crystal & symmetry & case & experiment & theory & V$_0$ (PBEsol) [A^3/atom] & PBEsol formation enthalpy ΔH$_f$ at 0 K [eV per atom] \\
\hline
AuGe$_4$ & Ccce, #68 & compare: elements & - & PBEsol & 18.66 & 0.092 \\
HfTiO4 & P21212 & compare: mixture & HfTiO4 (orthorhombic alpha-PbO2 type, disordered, Pbcn): formation enthalpy = -2034 kJ/mol (powder, 298 K, oxide-melt solution calorimetry with tabulated oxide enthalpies) & PBEsol & 11.15 & -3.293 \\
C49 HfSi$_2$ & - & compare: mixture & volume = 16.23 Å³/atom (diffraction) & PBEsol & 15.86 & -0.663 \\
Nb2RuB2 & P4/mnc & compare: mixture & - & PBEsol & 11.65 & -0.673 \\
Cu$_2$O$_2$Sr & I4$_1$/amd, #141 & compare: mixture & - & PBEsol & 14.29 & -1.399 \\
C$_5$Hf$_4$Ti & R$\bar{3}$m, #166 & compare: mixture & - & PBEsol & 11.77 & -0.950 \\
Mg$_4$Ni & I4/m, #87 & compare: mixture & - & PBEsol & 18.51 & -0.056 \\